PET-OMAD-S (machine-learned potential) gives trigonal tellurium (P3₁21, #152) (-2.25% axial strain in the [112̄0] direction) a volume of 31.5 Å³/atom. In the lab, unstrained Te (P3121) shows a volume of 33.94 Å³/atom (diffraction).
PBE+D3(BJ) predicts that W2Mo2S7Se (P3m1) (+2% biaxial strain in the (0001) plane) has a volume of 18.2 Å³/atom.
GGA-PBE gives rhombohedral LiPtF₆ (lithium platinum fluoride) (R3̄, #148) (-1% axial strain in the [0001] direction) a volume of 13.2 Å³/atom.
MS2 predicts that cubic InAlO₃ (indium aluminum oxide) (Pm3̄m, #221) has a density of states within about 0.2 eV of the Fermi level of 0.202 states/eV per atom.
PET-MAD-S 1.6 (machine-learned potential) gives hexagonal aluminum nitride (AlN) (P6₃/mmc, #194) a lowest optical phonon at the zone centre (negative if imaginary) of 202.0 cm⁻¹.
LDA gives trigonal Mg₄H₂O₅ (P3̄m1, #164) a theoretical smallest direct gap of 4.202 eV.
HSE predicts that A-type lanthanum(III) oxide has a theoretical smallest direct gap of 5.444 eV. In the lab, La2O3 (C-form, Ia-3) shows an optical gap of 5.6 eV (film, onset of strong absorption, UV absorption edge).
GGA-PBEsol predicts that monoclinic In₂GaAlO₆ (indium gallium aluminum oxide) (Cm, #8) ((001) in-plane biaxial strain of +2%) has an energy relative to the unstrained cell of 5.929 meV/atom and a mean in-plane stress, positive in tension of 4.177 GPa.
r²SCAN gives B3NPAs (P3m1) a volume of 10.5 Å³/atom.
GGA-PBE predicts that a 2D sheet of ZrHfN₂Br₂ (+3% in-plane uniaxial strain perpendicular to the shortest lattice vector) has a hole mass (harmonic mean over directions) of 1.271 m_e.
GGA-PBEsol gives rhombohedral BST50 (BaSrTi₂O₆) (R3m, #160) ((0001) in-plane biaxial strain of -1%) a lattice constant a of 5.518 Å, a lattice constant c of 13.74 Å, a density of 5.728 g/cm³, a mean distance to the nearest neighbour of 2.069 Å, a shortest distance from Sr to its first shell of neighbours of 2.711 Å and a longest distance from Sr to its first shell of neighbours of 2.870 Å.
PET-OMat-S (machine-learned potential) predicts that Pb2HfTiS6 (Pmm2) has a volume of 25.6 Å³/atom.
HSE06@PBE predicts that a 2D sheet of antimony tritelluride (Sb₂Te₃) has a theoretical smallest direct gap of 1.312 eV.
PBE+D3(BJ) gives trigonal ordered WS₁.₂₅Se₀.₇₅ (P3m1, #156) ((0001) in-plane biaxial strain of -1%) an electron effective mass of 0.59 m_e.
PET-OMAD-S (machine-learned potential) gives rhombohedral B₂Al₂Sb₃As (R3m, #160) (remark: without LO-TO splitting) a highest zone-center phonon of 583 cm-1.
r²SCAN predicts that δ-tungsten mononitride (+1% axial strain in the [11̄00] direction) has a theoretical band gap of 0.00 eV.
r²SCAN+D3(BJ) gives hexagonal TaMoSe₄ (tantalum molybdenum selenide) (P6̄m2, #187) a density of states within about 0.2 eV of the Fermi level of 0.393 states/eV per atom.
r²SCAN predicts that B2 YZn (Pm-3m) has a volume of 22.6 Å³/atom. Experiment gives YZn (Pm-3m) a volume of 22.90 Å³/atom (diffraction).
GGA-PBEsol gives rhombohedral PtCo₃SnS₂ (platinum cobalt tin sulfide) (R3̄m, #166) (-1.6% axial strain in the [0001] direction) (remark: doubtful) a density of states within about 0.2 eV of the Fermi level of 0.871 states/eV per atom and a spin polarisation near the Fermi level of -8.32 %.
RPBE predicts that C15 Fe₂Y ((111) in-plane biaxial strain of -4.5%) has a magnetic moment of 1.02 μB/atom. When unstrained Fe2Y (Fd-3m) is measured, the saturation moment per atom is 0.967 μB (0 K).
r²SCAN gives monoclinic Ge₂BiSbTe₅ (Cm, #8) ((001) in-plane biaxial strain of -0.75%) a theoretical band gap of 0.21 eV.
GGA-PBE gives tetragonal NbSiC₂ (P4̄m2, #115) a lattice constant a of 3.215 Å, a lattice constant c of 4.829 Å, a density of 4.824 g/cm³ and a mean distance to the nearest neighbour of 1.973 Å.
PBE+SOC gives Ca2Pb3Si3 (P-4m2) (remark: doubtful: it includes the strain energy of another functional's geometry) a formation energy of 0.02 eV/atom.
GGA-PBE gives orthorhombic ZrCrGe₂ (zirconium chromium germanide) (Immm, #71) a magnetic moment of 0.04 μB/atom.